When Al$_4$GaInN$_6$ (space group #8) is calculated with DFT (PBE), the calculated min. direct gap is 2.455 eV.
When HgZn2SeTe2 (space group P3m1) (-3.6% biaxial strain in the (0001) plane) is calculated with PBEsol0, the calculated min. direct gap is 0.622 eV.
In the lab, BaTiO3 (P4mm) shows a smallest direct gap of 3.13 eV (tetragonal, single crystal, 298 K, from k^2 extrapolation, optical absorption edge). When tetragonal perovskite BTO is calculated with PW91, the calculated min. direct gap is 2.261 eV.
We ran DFT (PBEsol) on InO$_6$Sc$_3$ (space group #148) and found that its calculated min. direct gap is 3.942 eV.
We ran rev-vdW-DF2 on Se$_8$Sn$_7$Zn (space group #8) and found that its calculated min. direct gap is 0.432 eV.
When BiHfKO$_6$Sr (space group #216) (under biaxial strain of +1.5% in the (111) plane) is calculated with PBE0@PBE, the calculated min. direct gap is 3.397 eV.
When 2H delafossite cuprous aluminate is calculated with GW (G0W0 from PBE), the calculated min. direct gap is 3.017 eV.
When CsSnBr1.5I1.5 (alloy, Pm-3m) is measured, the band gap is 1.56 eV (diffuse reflectance). We ran HSE06@PBE on ordered CsSnBr$_{1.5}$I$_{1.5}$ (space group #65) and found that its calculated min. direct gap is 0.479 eV.
We ran DFT (PBEsol) on zirconium silicate (ZrSiO$_4$) (space group #216) (under biaxial strain of -0.5% in the (110) plane) and found that its calculated min. direct gap is 5.025 eV.
We ran r2SCAN+SOC on cubic cesium tin bromide and found that its calculated min. direct gap is 0.347 eV.
When hexagonal lanthanum oxysulfide (space group #164) (+1.5% (0001) biaxial strain, out-of-plane dimension fixed) is calculated with LDA (VWN), the calculated min. direct gap is 2.950 eV.
We ran HSE06@PBE on CdO$_5$Se$_2$ (space group #15) and found that its calculated min. direct gap is 4.705 eV.
We ran DFT (PBE) on phenacite-type germanium nitride (under biaxial strain of +2% in the (0001) plane) and found that its calculated min. direct gap is 1.268 eV.
When As$_4$Mg$_3$Y$_2$ (space group #215) is calculated with RPBE, the calculated min. direct gap is 1.794 eV.
In experiments on AlP (zincblende, F-43m), the smallest direct gap is 3.62 eV (300 K, excitonic gap, photoluminescence). We ran PBE0@PBE on 2H-aluminum phosphide and found that its calculated min. direct gap is 3.812 eV.
We ran DFT-LDA on SnSi2 (space group I-4m2) and found that its calculated min. direct gap is 0.240 eV.
We ran PBEsol+D3(BJ) on Ga3PAs2 (space group Pmm2) (+3% biaxial strain in the (100) plane, other dimensions held) and found that its calculated min. direct gap is 0.285 eV.
We ran GW (G0W0 from PBE) on Al$_2$BaHfO$_6$ (space group #123) and found that its calculated min. direct gap is 4.037 eV.
We ran DFT (PBE) on Zn2InGaAl2O8 (space group Pm) and found that its calculated min. direct gap is 1.820 eV.
When ordered NaCl$_{0.8}$Br$_{0.2}$ (space group #166) is calculated with DFT-LDA, the calculated min. direct gap is 4.106 eV.
Experimentally, In2Ge2O7 (C2/m) at ambient pressure has a band gap of 4.43 eV. When thortveitite-type In2Ge2O7 (space group C2/m) (at 6 GPa) is calculated with HSE06@PBE, the calculated min. direct gap is 4.088 eV.
When indium disilicate (In$_2$Si$_2$O$_7$) (space group #12) is calculated with DFT (PBE), the calculated min. direct gap is 2.710 eV.
Measurements on Si3N4 (cubic spinel, Fd-3m) find a band gap of 4.8 eV (powder, soft X-ray absorption and emission spectroscopy). We ran r2SCAN meta-GGA on β-silicon nitride (space group #176) and found that its calculated min. direct gap is 5.203 eV.
We ran HSE06@PBE on ordered In$_{0.25}$Al$_{0.75}$Sb (space group #25) (under biaxial strain of -2.25% in the (100) plane) and found that its calculated min. direct gap is 1.360 eV.
We ran r2SCANh on ordered Hf$_{0.5}$Zr$_{0.5}$O$_2$ (space group #50) (under biaxial strain of +2% in the (100) plane) and found that its calculated min. direct gap is 5.657 eV.
When ordered TlCl$_{0.5}$I$_{0.5}$ (space group #38) is calculated with HSE06 hybrid DFT, the calculated min. direct gap is 2.349 eV.
When Hf4Sn2SiGeO16 (space group P-4m2) (-3% uniaxial strain along [100]) is calculated with HSEsol (remark: doubtful: the cells may differ in a second way, such as a distortion that only some of them made, so their differences needn't come from the stated change), the calculated min. direct gap is 4.803 eV.
Measurements on SiC (3C, F-43m) find a smallest direct gap of 6.0 eV (298 K). When 6H-SiC (space group P63mc) (started as P63mc) is calculated with HSE06 hybrid DFT, the calculated min. direct gap is 4.168 eV.
As measured, LiBr (Fm-3m) has an optical gap of 7.2 eV (lowest absorption peak). When NaCl-type lithium bromide is calculated with SCAN, the calculated min. direct gap is 5.877 eV.
When a nanosheet of BiSb$_3$Se$_6$ is calculated with HSE06 hybrid DFT (remark: doubtful: the cells may differ in a second way, such as a distortion that only some of them made, so their differences needn't come from the stated change), the calculated min. direct gap is 1.851 eV.
We ran DFT (PBE) on TeSe2 (space group P43212) (+1% biaxial strain in the (110) plane) and found that its calculated min. direct gap is 0.955 eV.
When ordered Ge$_{0.5}$Sn$_{0.5}$HfO$_3$ (space group #123) (P = 2 GPa) is calculated with LDA (VWN), the calculated min. direct gap is 1.613 eV.